Simulation summary

Task: estimate the r²SCAN result for ZrPdAu [Pnma].
Answer: cell volume per atom 17.9 Å^3/atom

Q: What does r²SCAN give for MoAl5 [R-3c]?
A: The cell volume per atom is 15.2 Å^3/atom.
Measurements on it find a volume of 15.47 Å³/atom (diffraction).

Q: What does r2SCAN+rVV10 give for PbCuI$_3$ [C2/m]?
A: The cell volume per atom is 36.5 Å^3/atom.

Task: estimate the r²SCAN result for TlMgP3O9 [P-6c2].
Answer: cell volume per atom 13.7 Å^3/atom

Q: What does r²SCAN give for Y$_2$Pd$_6$B [Fm$\bar{3}$m]?
A: The cell volume per atom is 16.2 Å^3/atom.

Task: estimate the r2SCAN+rVV10 result for ordered CsI$_{0.5}$Cl$_{0.5}$ [Fm$\bar{3}$m].
Answer: cell volume per atom 41.1 Å^3/atom

Task: estimate the r²SCAN result for ThTc$_2$B$_2$ [Fddd].
Answer: cell volume per atom 15.3 Å^3/atom

Q: What does r²SCAN give for Mg$_2$PtSi [P6$_3$/mmc]?
A: The cell volume per atom is 16.9 Å^3/atom.
As measured, Mg2PtSi (P63/mmc) has a volume of 16.73 Å³/atom (diffraction).